Task: estimate the DFT (PBE) result for Hf₂TiN₃ [#164].
Answer: ρ 11.21 g/cm³, mean nearest-neighbour distance 2.214 Å, lattice parameter a 3.159 Å, cell parameter along the c axis 7.655 Å and average nearest-neighbor distance at the 6-coordinate Ti site 2.192 Å

Task: estimate the r²SCAN+rVV10 result for Ge2SSe [Pmc21].
Answer: compression modulus 30 GPa

Task: estimate the HSE06@PBE result for LiNbO3 [C2/m] (+1.6% uniaxial strain along [010], other dimensions held).
Answer: calculated Eg 5.59 eV
Measurements on unstrained LiNbO3 (R3c) find an optical gap of 3.8 eV (optical absorption).

Task: estimate the HSEsol result for ScPb₂TaO₆ [#25] (ε_[001] = +2%, uniaxial).
Answer: calculated lowest direct bandgap 3.699 eV

Q: What does DFT (LDA) give for 1T-nickel ditelluride [#164] (-1% equibiaxial strain in (0001))?
A: The average Fermi velocity is 6.427 10⁵ m/s, the E_strain is 1.954 meV per atom and the average in-plane normal stress (+ tensile, − compressive) is -1.479 GPa.

Q: What does DFT (PBEsol) give for AuCuIn₈ [#21] (under biaxial strain of -4.5% in the (001) plane, other dimensions fixed)?
A: The average in-plane normal stress (+ tensile, − compressive) is -7.795 GPa.

Task: estimate the GW (G₀W₀@PBE) result for antifluorite potassium selenide (with the lattice vectors of K₂S).
Answer: calculated lowest direct bandgap 4.210 eV

Q: What does DFT (PBE) give for orthorhombic Sr2Si [Pnma]?
A: The lattice parameter a is 8.130 Å, the lattice parameter b is 5.151 Å, the cell parameter along the c axis is 9.610 Å, the ρ is 3.356 g/cm³, the mean nearest-neighbour distance is 3.210 Å and the shortest center-to-vertex distance in the Si coordination polyhedron is 3.184 Å.
Experiment gives it a = 8.13, b = 5.16, c = 9.54 Å (diffraction, on the paper's own axes).